We ran PBEsol on $\mathrm{Ga_{C}}$ in ZnCdC$_2$O$_6$ in R$\bar{3}$ (dopant: Ga, 12.5%) (remark: doubtful) and found that its lattice constant c is 15.58 Å.
When Te substituting for As in Ga4P2AsSb in R3m (1 in 4) is calculated with PBEsol (remark: doubtful), the lattice constant c is 39.52 Å.
When $\mathrm{Eu_{Rb}}$ (next to 4 As, 4 Ca, 4 Rb and 2 Sb) in Rb$_2$Ca$_2$AsSb in P4mm (doped at 1 in 8, biaxially strained by +1.5% in the (001) plane) is calculated with PBEsol, the lattice constant c is 7.933 Å, the mean distance from the doped site to its 14 nearest neighbours is 4.065 Å and the change in volume per atom is -1.583 %.
When $\mathrm{Ge_{Ga}}$ (site 3 of 4) in ordered Ga$_{0.8}$Al$_{0.2}$As in R3m (1 of 12 replaced) is calculated with PBEsol (remark: doubtful), the lattice constant c is 49.32 Å.
When AuBr in P42/ncm is calculated with r2SCAN+D3(BJ) (remark: doubtful), the lattice constant c is 12.49 Å and the mean distance to the nearest neighbour is 2.473 Å. Measurements on AuBr (P42/ncm) find a = 4.296, c = 12.146 Å (diffraction).
We ran PBE+D3(BJ) on RhAsI in P3m1 (remark: doubtful) and found that its lattice constant c is 5.327 Å.
We ran rev-vdW-DF2 on $\mathrm{P_{Se}}$ in germanium diselenide in P$\bar{3}$m1 (dopant: P, 25%) and found that its lattice constant c is 5.288 Å.
We ran rev-vdW-DF2 on $\mathrm{Bi_{Sc}}$ in ScGe$_2$SbTe$_5$ in P3m1 (1 of 4 replaced) (remark: doubtful) and found that its lattice constant c is 17.13 Å.
We ran PBEsol on cadmium(II) fluoride in I4/mmm ((001) biaxial strain, ε$_∥$ = -1.2%) (remark: doubtful) and found that its lattice constant c is 5.436 Å.
When $\mathrm{La_{Y}}$ in yttrium monobromide in P$\bar{3}$m1 (dopant: La, 5.56%) is calculated with r2SCAN+D3(BJ), the lattice constant c is 10.01 Å.
We ran r2SCAN on $\mathrm{Ga_{Sn}}$ (site 2 of 2) in ordered Sn$_{0.2}$Si$_{0.3}$Ge$_{0.5}$ in R3m (dopant: Ga, 25%) (remark: doubtful: two programs disagree under PBEsol) and found that its lattice constant c is 50.17 Å.
When $\mathrm{F_{H}}$ in Li$_4$RhH$_4$ in I4/m (1 of 16 replaced) is calculated with PBEsol, the lattice constant c is 3.987 Å, the mean distance from the doped site to its nearest neighbour is 1.804 Å and the change in volume per atom is 2.570 %.
When $\mathrm{Br_{Cl}}$ (site 4 of 8) in ordered Mg$_{0.25}$Zn$_{0.75}$Cl$_2$ in P1 (1 of 16 replaced) is calculated with r2SCAN (remark: doubtful: two programs disagree under PBEsol), the lattice constant c is 7.861 Å and the change in volume per atom is 1.353 %.
We ran PBE on $\mathrm{Cl_{O}}$ in rhombohedral perovskite potassium niobium oxide (dopant: Cl, 4.76%) and found that its lattice constant c is 7.111 Å, its mean distance from the doped site to its nearest neighbour is 2.549 Å and its change in volume per atom is 3.050 %.
When $\mathrm{Se_{O}}$ in HfSiO in P4/nmm (1 of 8 replaced) is calculated with PBEsol, the lattice constant c is 7.221 Å, the mean distance from the doped site to its 5 nearest neighbours is 2.631 Å and the change in volume per atom is 9.822 %.
We ran PBE on I substituting for Te (site 6 of 6) in As2SbTe3 in P3m1 (1 in 18) (remark: doubtful) and found that its lattice constant c is 23.39 Å.
When $\mathrm{Ge_{As}}$ (next to 3 Bi) in Bi$_3$As$_5$ in R3m (dopant: Ge, 5%) is calculated with PBE (remark: doubtful: differences from other cells or methods may come from unequal k-meshes, smearings or other settings), the lattice constant c is 11.44 Å, the mean distance from the doped site to its 3 nearest neighbours is 2.815 Å and the change in volume per atom is 0.788 %.
When $\mathrm{Bi_{Se}}$ in defect chalcopyrite mercury gallium selenide (dopant: Bi, 25%) is calculated with r2SCAN, the lattice constant c is 11.43 Å, the mean distance from the doped site to its 3 nearest neighbours is 2.781 Å and the change in volume per atom is 8.105 %.
We ran r2SCAN on Pb substituting for Ti (site 1 of 2) in Zr4Ti4N5 in P-4m2 (1 in 8) and found that its lattice constant c is 9.091 Å, its mean distance from the doped site to its 3 nearest neighbours is 2.737 Å and its change in volume per atom is 2.641 %.
When $\mathrm{Li_{Zn}}$ in Na$_2$Zn$_2$AsSb in P4mm (dopant: Li, 25%) is calculated with PBEsol, the lattice constant c is 7.364 Å, the mean distance from the doped site to its 4 nearest neighbours is 2.670 Å and the change in volume per atom is -0.996 %.
We ran rev-vdW-DF2 on $\mathrm{Pb_{Sb}}$ (site 2 of 2) in GeBi$_2$Sb$_2$Te$_7$ in P3m1 (dopant: Pb, 25%) (remark: doubtful) and found that its lattice constant c is 24.05 Å.
When YbMg$_2$SbBi in P3m1 is calculated with PBE (remark: doubtful), the lattice constant c is 7.591 Å.
We ran PBEsol on $\mathrm{Ag_{Cu}}$ in L10 AuCu in P4/mmm (dopant: Ag, 25%) and found that its lattice constant c is 3.796 Å, its mean distance from the doped site to its 12 nearest neighbours is 2.762 Å and its change in volume per atom is 5.229 %.
We ran PBE+D3(BJ) on CuSnO$_2$ in P4mm (remark: doubtful) and found that its lattice constant c is 4.050 Å.
We ran PBEsol on Ga$_2$CS in R3m and found that its lattice constant c is 18.27 Å.
We ran r2SCAN+D3(BJ) on In substituting for Sn in ZrSnSe4 in P-3m1 (1 in 4) (remark: doubtful) and found that its lattice constant c is 12.43 Å.
We ran PBEsol on $\mathrm{Pb_{In}}$ (next to 4 As) in In$_2$AlAs$_2$Sb in Imm2 (1 of 10 replaced) (remark: doubtful) and found that its lattice constant c is 18.42 Å.
We ran r2SCAN on Si substituting for B in B2PN in P-4m2 (25% Si) and found that its lattice constant c is 4.114 Å, its mean distance from the doped site to its 4 nearest neighbours is 2.041 Å and its change in volume per atom is 12.24 %.
We ran PBE on $\mathrm{I_{S}}$ in RbLuOS in R3m (1 of 7 replaced) (remark: doubtful) and found that its lattice constant c is 22.24 Å and its change in volume per atom is 4.210 %.
When Se substituting for S in AsSbSTe2 in R3m (1 in 7) is calculated with PBEsol (remark: doubtful), the lattice constant c is 28.45 Å.
We ran r2SCAN on As substituting for Ge in Si3C2Ge in I-4m2 (1 in 5) (remark: doubtful) and found that its lattice constant c is 14.47 Å.
We ran PBEsol on $\mathrm{In_{Au}}$ in Au$_2$CuSn$_3$ in R$\bar{3}$c (dopant: In, 25%) (remark: doubtful) and found that its lattice constant c is 15.90 Å.